DFT results

DFT-HSE06 predicts that In₃Zn₃La₃EuCa₂ (Imm2) has a magnetic moment of 0.60 μB/atom.
DFT (LDA) gives CuSrLiF₆ (P312) ([11̄00] axis strained uniaxially by +2.25%) a magnetic moment of 0.22 μB/atom.
HSE06+D3(BJ) gives Zr₂VSe₂S₄ (C2/m) (remark: doubtful: the cell isn't fully relaxed) a magnetic moment of 0.11 μB/atom.
DFT-r2SCAN predicts that Fe₂MnSi₃ (Cmmm) has a magnetic moment of 0.82 μB/atom.
r²SCAN+SOC predicts that AuCo₂Hf (P4/mmm) has a magnetic moment of 0.23 μB/atom.
BEEF-vdW gives MoSrF₆ (P312) a magnetic moment of 0.25 μB/atom.
optB86b-vdW predicts that Pt₃Pd₃Co₂ (Fmmm) has a magnetic moment of 0.75 μB/atom.
r²SCAN+rVV10 predicts that Al₃Li₂NiY₃ (P6̄2m) has a magnetic moment of 0.25 μB/atom.
DFT (LDA) gives SnCo₃CaGe (P6̄m2) (at the lattice parameters of CaRh₃SnGe) (remark: doubtful) a magnetic moment of 0.00 μB/atom.
DFT-r2SCAN gives WVS₂Te₂ (P3m1) (at the lattice parameters of NbWS₂Te₂) a magnetic moment of 0.17 μB/atom.
HISS gives TiCuAl (Imma) a magnetic moment of 0.51 μB/atom.
DFT (LDA) predicts that Fe₃CrZr₂ (R3̄m) (remark: not the ground state; doubtful: it relaxed to a cell whose proportions differ from the given one's by over 8%) has a magnetic moment of 0.05 μB/atom.
DFT-PBEsol predicts that DyCa₂O₃ (P3̄m1) has a magnetic moment of 0.75 μB/atom.
vdW-DF2 gives VNi (Pm3̄m) (at the lattice parameters of MoV) a magnetic moment of 1.02 μB/atom.
DFT-r2SCAN gives Mn2FeSn (F-43m) a magnetic moment of 2.34 μB/atom. Experiment gives Mn2FeSn (alloy, P63/mmc) a saturation moment per atom of 1.045 μB (5 K, neutron powder diffraction).
MS0 predicts that InMn₂AgTe₄ (I4̄2m) (+0.75% isotropic strain within the (001) plane) has a magnetic moment of 0.00 μB/atom.
DFT (LDA) predicts that Al₄Co₅Ge (P4/mmm) (+1% [001] uniaxial strain, lateral dimensions fixed) has a magnetic moment of 0.10 μB/atom.
LDA (VWN) predicts that Fe₂GdSi₂ (I4/mmm) (at the lattice parameters of LaFe₂Si₂) has a magnetic moment of 1.40 μB/atom.
SCAN predicts that RuLiF₆ (P312) has a magnetic moment of 0.38 μB/atom.
DFT-r2SCAN gives TiCo₂Nb (Fm3̄m) a magnetic moment of 0.73 μB/atom.
DFT-HSE06 predicts that MnCaSi₂O₆ (R3̄) has a magnetic moment of 0.50 μB/atom.
PBEsol+SOC gives AuCuRuV (Pmmm) a magnetic moment of 0.23 μB/atom.
DFT-r2SCAN gives RuNaF₆ (R3̄) (-1% isotropic strain within the (0001) plane) a magnetic moment of 0.38 μB/atom.
MS-PBEl gives VGeO₄ (I4̄) (-3% [001] uniaxial strain, lateral dimensions fixed) a magnetic moment of 0.17 μB/atom.